Calculated properties

When BiInO4 (I41md, no. 109) is calculated with r²SCAN, the bulk modulus is 152 GPa.
We ran r²SCAN on Nb3SeS3 (P63/m, no. 176) and found that its elongation of the equilibrium shape is 1.35, its flatness of the equilibrium shape is 1, its share of the equilibrium shape on its main form of face is 57 %, its mean surface energy of the equilibrium shape is 0.76 J/m², its formation energy of a 5 nm particle is -1.074 eV per atom and its sphericity of the equilibrium shape is 0.92.
When MnRu3 (P63/mmc, no. 194) is calculated with OFR2, the largest atomic moment is 2.06 μB, the magnetisation is 0.20 T, the size of the spin polarisation at Fermi level is 25 % and the lead of parallel spins over the best other order is 8 meV per magnetic atom.
When Mn4RhS8 (C2/m) is calculated with r²SCAN, the shear modulus is 39 GPa and the Young's modulus is 97 GPa.
We ran r²SCAN+rVV10 on Ac2TeSe (R-3m) and found that its density is 8.04 g/cm³, its energy above competing phases is -2 meV/atom, its cohesive energy is 5.19 eV/atom and its states at Fermi level is 0.39 per eV per atom.
We ran r²SCAN on Sr5Nb4O15 (P-3c1, no. 165) and found that its energy of formation is -3.21 eV/atom.
When Tm6Fe2Tl (Immm, no. 71) is calculated with r²SCAN, the density is 9.99 g/cm³ and the states at Fermi level is 0.69 per eV per atom.
We ran r²SCAN on TaSi (Fm-3m, no. 225) and found that its energy of formation is -0.05 eV/atom.
We ran HSE06 on zircon-type ScVO4 and found that its complexity factor of the electrons in HSE06 is 1, its electron mass in HSE06, in the lightest direction is 0.87 mₑ, its electron mass in HSE06, in the heaviest direction is 1.27 mₑ, its least vertical distance from the electrons' band to the next, near its edge, in HSE06 is 0.85 eV, its assured complexity factor of the electrons in HSE06 is 1 and its assured density-of-states mass of the electrons in HSE06 is 1.09 mₑ.
We ran r²SCAN+rVV10 on the (011) surface of La12Sn5S28 (P1, no. 1) (remark: perhaps lowered by a distortion) and found that its surface energy is 0.72 J/m2.
When a neutral Sc vacancy in ScCrO3 (Pnma) (Sc-rich) is calculated with r²SCAN, the defect formation energy is 9.62 eV.
We ran r²SCAN+rVV10 on the (100) surface of CdMnI4 (C2/m, no. 12) and found that its semilocal electron affinity is 4.22 eV and its semilocal ionisation energy is 6.05 eV.
When Zr3Al2N (P4132, no. 213) is calculated with r²SCAN, the energy of formation is -0.97 eV/atom.
We ran r²SCANh on Mg2TaN3 (Cmc21, no. 36) and found that its calculated band gap is 4.15 eV.
We ran r²SCAN on Ti4CO (I-4m2, no. 119) and found that its bulk modulus is 176 GPa.
When Y3Zr4N8 (C2/m) is calculated with r²SCAN, the energy of formation is -1.79 eV/atom.
When the (210) surface of Pd2Al (Pnma, no. 62) is calculated with RPBE, the adsorption energy of H by RPBE is -0.319 eV, the adsorption energy of CO by RPBE is -1.07 eV and the adsorption energy of H less that of CO by RPBE is 0.75 eV.
We ran DD-RSH-CAM with spin-orbit coupling on TlPO3 (P-421c, no. 114) and found that its calculated excess of the least direct gap over the band gap by DD-RSH-CAM is 0.08 eV.
We ran r²SCAN on Cu2NiSnO4 (C2/m, no. 12) and found that its shear modulus is 48 GPa and its Young's modulus is 131 GPa.
We ran a Pourbaix diagram (r²SCAN, with tabulated energies of ions and oxides) on Ti4Ge3Si (P21/m, no. 11) (pH: 7) and found that its driving force to decompose in water at pH 7 and 1.23 V is 7.12 eV per atom, its share of its atoms other than O and H that dissolve or leave as gas at pH 7 and 1.23 V is 50 % and its volume of the solids with oxygen that it turns into at pH 7 and 1.23 V, over its own is 1.0.
When KNdO2 (R-3m, no. 166) is calculated with HSE06 (remark: 4f levels left out), the calculated band gap is 5.15 eV.
When Sn4SI6 (C2/m) is calculated with r²SCAN+rVV10, the net moment is 0.00 μB/atom.
We ran r²SCAN (on a learned potential's structures, which DFT didn't relax again where its forces were small, with any size correction from that potential's own relaxations) on Sr4RuO6 (R-3c, no. 167) and found that its migration barrier for interstitial Cu along the easiest path is 0.821 eV.
When In3TaO7 (P-1) is calculated with HSE06, the volume is 12.3 Å³/atom.